First-principles data

NiPt₂Au₉ (C2/m), ε_biax = -1.5% in the (001) plane by DFT (PBEsol) → volume 16.0 Å³ per atom
PdPtSn₂S₈ (P1̄) by DFT (LDA) → volume 19.5 Å³ per atom
Cs2PdF6 (P-3m1), at 5 GPa by DFT (LDA) → volume 14.8 Å³ per atom [experiment: Cs2PdF6 (Fm-3m) at ambient pressure: volume = 20.25 Å³/atom (diffraction)]
VWC (P31m) by r2SCAN+SOC → volume 11.6 Å³ per atom
ScAgTe₂ (R3m) by SevenNet-0 (machine-learned potential) → volume 29.8 Å³ per atom
TiTa₂Nb₅ (I4/mmm) by DFT (PBEsol) → volume 17.4 Å³ per atom
Cu2HgSnS4 (I-42m), +1.5% biaxial strain in the (001) plane by hybrid DFT (HSE06) → volume 21.8 Å³ per atom
TaNi4Al5 (P4/mmm) by SevenNet-0 (machine-learned potential) → volume 13.0 Å³ per atom
ordered Mg₀.₇₅Cd₀.₂₅O (P6̄m2) by DFT (PBEsol) → volume 12.4 Å³ per atom
Fr₂AgScBr₂Cl₄ (I4/mmm) by PET-MAD-S 1.6 (machine-learned potential) → volume 30.7 Å³ per atom
Sc5Co4Ni (P4/mmm), +2.4% uniaxial strain along [100] by HISS → volume 17.1 Å³ per atom
CaLa₂PtO (P4/mmm) by SevenNet-l3i5 (machine-learned potential) → volume 23.7 Å³ per atom